Au₆InSn in P4/mmm
functional: MACE-MPA-0 (machine-learned potential)
C11: 111.8 GPa
C12: 96.35 GPa
C13: 96.45 GPa
C33: 111.3 GPa
C44: -0.95 GPa

KLiTa2O6 in R3
functional: DFT-r2SCAN
remark: doubtful: the cell is unstable against strain in DFT
C11: 170.4 GPa
C12: 17.88 GPa
C13: 34.01 GPa
C33: 224.4 GPa
C44: -106.9 GPa

AgNa₃O₂ in R3̄m
functional: AM05
C11: 57.93 GPa
C12: 34.55 GPa
C13: 29.96 GPa
C33: 46.34 GPa
C44: 2.67 GPa

TiMo2Al in Fm-3m
functional: DFT (LDA)
remark: doubtful: the cell is unstable against strain in DFT
C11: 166.2 GPa
C12: 211.2 GPa
C44: 44.80 GPa

Sn₃SSeTe in P3m1, at the lattice parameters of Pb₃SSeTe
functional: PET-OMat-S (machine-learned potential)
C11: 52.67 GPa
C12: 16.99 GPa
C13: 13.69 GPa
C33: 17.07 GPa
C44: -15.12 GPa

LiAgCl3 in R3c
functional: PET-MAD-S 1.6 (machine-learned potential)
C11: 33.36 GPa
C12: 44.30 GPa
C13: 26.76 GPa
C33: 57.23 GPa
C44: -6.85 GPa

PtSe₂ in P3̄m1, at the lattice parameters of HfSe₂
functional: PBE+D3(BJ)
C11: 121.5 GPa
C12: 34.63 GPa
C13: 2.07 GPa
C33: -3.21 GPa
C44: 2.05 GPa
measured: PtSe2 (layered, P-3m1): C33 31.8 GPa (film, low-frequency Raman and coherent phonon spectroscopy)

AlNbO₄ in P4̄m2
functional: MACE-MPA-0 (machine-learned potential)
C11: 331.9 GPa
C12: 256.9 GPa
C13: 78.19 GPa
C33: 265.1 GPa
C44: -424.1 GPa

SrPbTi2O6 in I4mm
functional: MACE-MPA-0 (machine-learned potential)
C11: 279.9 GPa
C12: 75.45 GPa
C13: 71.86 GPa
C33: 78.76 GPa
C44: -0.34 GPa

ZnSnO₂ in P4mm
functional: DFT (LDA)
C11: 104.6 GPa
C12: 94.94 GPa
C13: 7.42 GPa
C33: 20.53 GPa
C44: -8.93 GPa

Sb₂CuSn in Fm3̄m
functional: DFT-PBE
remark: doubtful: the cell is unstable against strain in DFT
C11: 49.60 GPa
C12: 59.06 GPa
C44: -34.96 GPa

LaNbO₃ in Pm3̄m
functional: SevenNet-l3i5 (machine-learned potential)
C11: 359.2 GPa
C12: 107.1 GPa
C44: -6.34 GPa